{"compound": "monoclinic TaNbC", "space_group": "P2/m, #10", "method": "r2SCAN", "remark": "doubtful: it includes the strain energy of another functional's geometry", "energy relative to the Pm order [meV/atom]": 0.831}
{"compound": "monoclinic MgH2TeO5", "space_group": "C2/c, #15", "method": "PBEsol", "remark": "doubtful", "lowest optical phonon at the zone centre (negative if imaginary) [cm⁻¹]": 56.55}
{"compound": "BiSbS3", "system": "2D form, ε_biax = +2.4% in plane", "method": "PBE", "ionization energy [eV]": 6.3}
{"compound": "trigonal InY2AlN4", "space_group": "P3m1, #156", "system": "+0.5% equibiaxial strain in (0001)", "method": "CHGNet 0.3.0 (machine-learned potential)", "volume [Å³/atom]": 16}
{"compound": "orthorhombic Na2TiO3", "space_group": "Immm, #71", "method": "PBEsol", "lattice constant a [Å]": 2.990, "lattice constant b [Å]": 4.193, "lattice constant c [Å]": 10.12, "density [g/cm³]": 3.712, "mean distance to the nearest neighbour [Å]": 2.058, "experimental value": "Na2TiO3 (phase not stated): density 3.19 g/cm³"}
{"compound": "YNbO4", "space_group": "P21/c", "system": "-0.5% biaxial strain in the (100) plane", "method": "HSE06@PBE", "calculated smallest direct gap [eV]": 4.143, "experimental value": "unstrained YNbO4 (monoclinic fergusonite, C2/c): band gap 4.55 eV (powder, UV-vis diffuse reflectance)"}
{"compound": "trigonal GeTaCSn", "space_group": "P3m1, #156", "method": "revPBE", "density of states within about 0.4 eV of the Fermi level [states/eV per atom]": 0.468}
{"compound": "hexagonal TaSiC2", "space_group": "P63mc, #186", "system": "-0.75% [1-100] uniaxial strain", "method": "PBEsol", "volume [Å³/atom]": 12}
{"compound": "trigonal Ti3W2Cu5", "space_group": "P3m1, #156", "system": "at a pressure of 10 GPa", "method": "SCAN", "remark": "doubtful: the average over energy may be far from the value at the Fermi level itself, and can even change the other way", "density of states within about 0.2 eV of the Fermi level [states/eV per atom]": 0.861}
{"compound": "monoclinic SbNbO4", "space_group": "P21/c, #14", "method": "SevenNet-0 (machine-learned potential)", "volume [Å³/atom]": 14, "experimental value": "SbNbO4 (Pna21): volume 13.47 Å³/atom (diffraction)"}
{"compound": "MnBiSbTe4", "system": "2D form", "method": "SevenNet-l3i5 (machine-learned potential)", "energy of formation [eV/atom]": -0.2}
{"compound": "CoWP", "space_group": "Pnma", "system": "+2% uniaxial strain along [010]", "method": "PBEsol", "density of states within about 0.4 eV of the Fermi level [states/eV per atom]": 0.604, "energy relative to the unstrained cell [meV/atom]": 3.838, "uniaxial stress, positive in tension [GPa]": 5.350}